DFT results

(1 1 1) cubic FePd6Bi surface [Fm-3m] / r2SCAN / surface energy γ 1.24 J m-2
(1 2 3) orthorhombic Y5HfRh6 surface [Immm] / r2SCAN / WF 3.64 eV
orthorhombic Tm3Ir2Si3 [Cmcm] / r2SCAN / B0 128 GPa
monoclinic HgGa4Sb4Te [Cm], V_Ga×, Ga-rich growth conditions / r2SCAN+rVV10 / defect formation energy 1.76 eV
monoclinic Mg2ZnTe3 [Cc] / r2SCAN / atomic volume 32.0 Å^3/atom
orthorhombic ordered In2Se0.5S2.5 [Imma] / the study of doping limits (r2SCAN, against HSE06's band edges) / p-type pinning level E_pin − E_VBM 0.59 eV / n-type Fermi-level pinning position below the conduction band edge -0.41 eV / max(n-type doping limit below CBM, p-type doping limit above VBM) 0.59 eV
Al2TeSe4 [I4/m] / HSE06 / calculated direct gap Eg^dir 2.58 eV / bandgap calculated with spin–orbit coupling (SOC) 2.09 eV
(11-20) CuPt-ordered Ga0.5Al0.5As surface [R3m] / r2SCAN+rVV10 / valence band maximum below the vacuum level 5.40 eV
tetragonal TcGaGe [I4/mmm] / r2SCAN / ΔHf -0.10 eV atom⁻¹
Sr16Y7Bi8NbO48 [P1] / r2SCANh / calculated band gap 1.30 eV
α-Hf / r2SCAN / atomic volume 22.3 Å^3/atom; vs measured: volume = 22.35 Å³/atom (diffraction)
(10-10) hexagonal Y3InN2 surface [P6_3/mmc] / r2SCAN+rVV10 / WF 2.97 eV
β-Ni2P2O7 / r2SCAN+U / ΔHf -2.09 eV atom⁻¹
alpha-Cr2O3 / r2SCAN / net spin moment 0.00 Bohr magnetons per atom
orthorhombic LiCaAs [Pnma] / HSE06+D3 / atomic volume 18.9 Å^3/atom
orthorhombic MoPt3Si4 [Pnma], dilute P impurity / r2SCAN / solution energy of P -0.34 eV / enthalpy of solution of P at saturation 0.43 eV / P solute misfit volume ΔV -0.6 Å³